{"formula": "LuZnBePO4F4", "sg": "Pmma", "xc": "DFT (r2SCAN)", "magnetic moment [μ_B/atom]": 0.0}
{"formula": "KNiH9C2O10", "sg": "P-1", "xc": "r²SCAN+U", "K0 [GPa]": 39}
{"formula": "Hf4Zn5Mg3O16(001) surface", "sg": "P2", "xc": "DFT (r2SCAN)", "remark": "may be polar", "surface formation energy [J/m²]": 1.9}
{"formula": "BeSiN2 (beryllium silicon nitride)", "sg": "Pca21", "xc": "hybrid DFT (HSE06)", "calculated smallest direct gap [eV]": 5.76, "mass per unit volume [g/cm3]": 3.27, "energy relative to the most stable decomposition products [meV per atom]": -139, "expt.": "BeSiN2 (wurtzite, P63mc): density 3.24 g/cm³ (calculated from lattice parameters, X-ray)"}
{"formula": "RbCsS", "sg": "Pnma", "xc": "rev-vdW-DF2", "magnetic moment [μ_B/atom]": 0.0}
{"formula": "Bi2Se2S", "sg": "Pnma", "xc": "DFT (r2SCAN)", "r2SCAN-calculated ε_inf": 13.57}
{"formula": "Zn4CuNi3(104) surface", "sg": "P4/mmm", "case": "no spin", "xc": "DFT (r2SCAN)", "E_vac − EF [eV]": 4.8}
{"formula": "Hf2ScSrN4(0001) surface", "sg": "R-3m", "xc": "DFT (r2SCAN)", "E_vac − EF [eV]": 3.3}
{"formula": "CaCdBe2F8", "sg": "I-4", "xc": "DFT (r2SCAN)", "volume [Å³/atom]": 11}
{"formula": "Au3Mg4Na3Sb2O12", "sg": "C2/m", "xc": "a hybrid's calculation of manganese's light (HSE06 ΔSCF on r²SCAN+U's structure, scaled to measurement)", "luminescence energy of divalent manganese [eV]": 1.53}
{"formula": "Te2Se(0001) surface", "sg": "P63mc", "xc": "r²SCAN+rVV10", "surface formation energy [J/m²]": 0.2}
{"formula": "Mo8Nb12Sc2Pd7Se8S32", "sg": "R3m", "xc": "DFT (r2SCAN)", "energy relative to the most stable decomposition products [meV per atom]": 59, "cohesion energy [eV per atom]": 5.02, "DOS at the Fermi level [per eV per atom]": 0.29}
{"formula": "Zn3Ge7P6", "sg": "I-43m", "xc": "hybrid DFT (HSE06)", "formation enthalpy [eV per atom]": -0.2}
{"formula": "Al4ThC4", "sg": "P-3m1", "xc": "DFT (r2SCAN)", "formation enthalpy [eV per atom]": -0.3}
{"formula": "TaBa3F11", "sg": "Fmmm", "xc": "hybrid DFT (HSE06)", "calculated electronic band gap [eV]": 7.0}
{"formula": "NbSr2O4", "sg": "Cmce", "xc": "DFT (r2SCAN)", "magnetic moment [μ_B/atom]": 0.0}
{"formula": "Sr3Ag5", "sg": "R-3m", "xc": "r²SCAN+rVV10", "calculated electronic band gap [eV]": 0.0}
{"formula": "Al3La4O10", "sg": "I4/mmm", "xc": "DFT (r2SCAN)", "volume [Å³/atom]": 12}
{"formula": "Pt4W", "sg": "I4/m", "xc": "DFT (r2SCAN)", "formation enthalpy [eV per atom]": -0.3}
{"formula": "Al3Ru2Fe", "sg": "Cmmm", "case": "no spin", "xc": "DFT (r2SCAN)", "volume [Å³/atom]": 13}
{"formula": "Au2Zr3N2", "sg": "R-3m", "xc": "DFT (r2SCAN)", "elastic shear modulus [GPa]": 75, "elastic modulus (E) [GPa]": 197}
{"formula": "In2Zn3O6", "sg": "R3m", "xc": "DFT (r2SCAN)", "magnetic moment [μ_B/atom]": 0.0}
{"formula": "ordered Sb2Se2.25S0.75(001) surface", "sg": "P-1", "xc": "r²SCAN+rVV10", "electron affinity (semilocal DFT) [eV]": 4.03, "ionisation energy I at the semilocal level [eV]": 5.18}
{"formula": "Cu2CdSiTeSe3", "sg": "Cm", "xc": "hybrid DFT (HSE06)", "calculated smallest direct gap [eV]": 1.38, "bandgap calculated with spin–orbit coupling (SOC) [eV]": 1.26}